First-principles data

We ran DFT-r2SCAN on rhombohedral LuB₂C (R3̄m) and found that its volume is 10.7 Å³ per atom. When tetragonal SrIr₂Ge₂ (I4/mmm) is calculated with DFT-r2SCAN, the volume is 19.0 Å³ per atom. We ran r2SCAN+rVV10 on rhombohedral Ti₂CSb₂ (R3̄m) and found that its volume is 18.7 Å³ per atom. We ran DFT-r2SCAN on tetragonal Ba₂RhH₄ (I4/mmm) and found that its volume is 17.9 Å³ per atom. We ran DFT-r2SCAN on tetragonal KCrSe (P4/nmm) and found that its volume is 24.7 Å³ per atom. We ran DFT-r2SCAN on trigonal calcium bismuthide (P3̄m1) and found that its volume is 35.8 Å³ per atom. When PdAs3 (Im-3) is calculated with r2SCAN+rVV10, the volume is 20.3 Å³ per atom. When hexagonal Sc₂Mg (P6/mmm) is calculated with DFT-r2SCAN, the volume is 23.3 Å³ per atom. When tetragonal RbCl₃ (I4/mcm) is calculated with r2SCAN+rVV10, the volume is 30.0 Å³ per atom. We ran r2SCAN+rVV10 on orthorhombic Ba₃I₅Cl (Amm2) and found that its volume is 40.0 Å³ per atom. When orthorhombic SrGa₆ (Cmmm) is calculated with DFT-r2SCAN, the volume is 20.6 Å³ per atom. When orthorhombic Tb₂Ni₃Si₁₀ (Cmmm) is calculated with DFT-r2SCAN, the volume is 15.8 Å³ per atom. We ran DFT-r2SCAN on orthorhombic LuCoSi (Pnma) and found that its volume is 15.7 Å³ per atom. We ran r2SCAN+rVV10 on rhombohedral Y₂SiCl₂ (R3̄m) and found that its volume is 26.1 Å³ per atom. As measured, YC2 (I4/mmm) has a volume of 13.95 Å³/atom (diffraction). We ran DFT-r2SCAN on monoclinic yttrium dicarbide (C2/m) and found that its volume is 13.1 Å³ per atom. We ran DFT-r2SCAN on monoclinic CaPbHgO₄ (P2/m) and found that its volume is 14.0 Å³ per atom. We ran DFT-r2SCAN on Rh2IrSn3 (Amm2) and found that its volume is 19.6 Å³ per atom. We ran DFT-r2SCAN on SmBiV2O8 (Pmma) (no spin) and found that its volume is 14.2 Å³ per atom. When hexagonal ZrCoAl (P6̄2m) is calculated with DFT-r2SCAN, the volume is 15.7 Å³ per atom. When Li2Ni2CoO5 (C2/m) is calculated with r2SCAN+U, the volume is 8.4 Å³ per atom. Experiment gives Sc2RuIn (P4/mmm) a volume of 19.23 Å³/atom (293 K, diffraction). We ran DFT-r2SCAN on cubic Sc₂RuIn (Fm3̄m) and found that its volume is 19.0 Å³ per atom. We ran DFT-PBEsol on cubic Na₂Be(CN₂)₂ (Pn3̄m) and found that its volume is 16.3 Å³ per atom. Experimentally, AlOCl (Pmmn) has a volume of 16.71 Å³/atom (diffraction). When orthorhombic aluminum oxychloride (Pmmn) is calculated with vdW-DF3-opt2, the volume is 14.8 Å³ per atom. When hexagonal Na₂GaAlSi₂ (P6̄m2) is calculated with r2SCAN+rVV10, the volume is 22.6 Å³ per atom.